With HSEsol, we obtain for tetragonal ScNbO4 [P-4m2] a calculated bandgap of 3.19 eV. Experiment gives ScNbO4 (monoclinic wolframite-type, P2/c) a band gap of 4.8 eV (powder, UV-vis diffuse reflectance).
With MACE-MPA-0 (machine-learned potential), we obtain for CuAu-I ordered InGaAs2 an E_form of -0.28 eV per atom.
Calculations on hexagonal WMoS4 [P-6m2] (-2.4% biaxial strain in the (0001) plane) with r²SCAN yield a me* of 0.47 m_0.
Calculations on Co4AgCu3 [I4/mmm] (+2.4% uniaxial strain along [001]) with GGA-PBE yield a density of states N(E) averaged over approximately EF ± 0.2 eV of 0.969 states/eV per atom, a spin polarization P close to the Fermi level of -69.98 %, a maximum atom-resolved spin moment of 1.817 μB and an E(ε) − E(0) of 2.137 meV atom⁻¹.
Calculations on cubic GaP [F-43m] (on the lattice of InP) with HSE yield a calculated bandgap of 0.55 eV. When unstrained GaP (sphalerite, F-43m) is measured, the band gap is 2.24 eV (298 K).
Calculations on trigonal Na2LiF3 [P-3m1] (+1% biaxial strain in the (0001) plane) with GGA-PBE yield an E(ε) − E(0) of 0.412 meV atom⁻¹ and a half-trace of the in-plane stress tensor (compression negative) of 1.009 GPa.
Calculations on cubic Mg2PbZrO6 [Fm-3m] with MACE-MPA-0 (machine-learned potential) (remark: without LO-TO splitting) yield a highest Γ-point phonon frequency of 835 cm⁻¹.
Calculations on monoclinic CaBrCl [P2/m] (+2.4% biaxial strain in the (001) plane, other dimensions held) with rSCAN yield a me* of 0.51 m_0.
Calculations on orthorhombic K2TeOF4 [Cmcm] (at 5 GPa) with GGA-PBEsol yield a calculated Eg (direct) of 4.519 eV.
With r²SCAN, we obtain for wurtzite CdSe [P63mc] a volume of 28.9 Å³ per atom. Experiment gives it a volume of 28.05 Å³/atom (diffraction).
With GGA-PBEsol, we obtain for Sr2TiHfO6 [P4/mmm] (remark: doubtful) a hole effective mass (harmonic mean over directions) of 1.347 m_0.
With DFT-LDA, we obtain for cubic Ca6SnBiN2 [Fm-3m] a Poisson's ratio (Voigt–Reuss–Hill average) of 0.193, an aggregate compressional wave velocity VP of 5.246 km s⁻¹, a transverse acoustic velocity vT in polycrystalline form of 3.235 km s⁻¹ and a Debye temperature from elastic constants of 378.5 K.
With vdW-DF2, we obtain for a two-dimensional crystal of As2S3 (remark: doubtful: it includes the strain energy of another functional's geometry) an E_form of 0.02 eV per atom.
Calculations on rhombohedral Sr2LaRuO6 [R-3] with MACE-MPA-0 (machine-learned potential) (remark: without LO-TO splitting) yield a highest Γ-point phonon frequency of 691 cm⁻¹.
Calculations on TaNbMo2P4 [Pmm2] with GGA-PBE yield an E_form of -0.82 eV per atom.
Calculations on tetragonal CdZn4O5 [I-4m2] with GGA-PBEsol yield a calculated Eg (direct) of 0.236 eV.